## tetragonal ordered Mg$_{0.25}$Zn$_{0.75}$Te (P-4m2, #115)
HSEsol results
theoretical minimum direct band gap: 2.205 eV
experiment: Mg0.25Zn0.75Te (alloy, F-43m): band gap = 2.4 eV (UV-vis-NIR transmittance)

## GeSi2 (Imma), +1% uniaxial strain along [010], other dimensions held
DFT-HSE06 results
theoretical minimum direct band gap: 1.507 eV

## tetragonal ordered Mg$_{0.5}$Hg$_{0.5}$Se (I-42d, #122), under uniaxial strain of -1% in the [001] direction
TM results
theoretical minimum direct band gap: 1.017 eV

## rock-salt BaO (Fm-3m), +2.4% biaxial strain in the (001) plane
DSH results
theoretical minimum direct band gap: 4.554 eV
experiment: unstrained BaO (NaCl type, Fm-3m): smallest direct gap = 3.98 eV (single crystal, 2 K, direct gap at X point)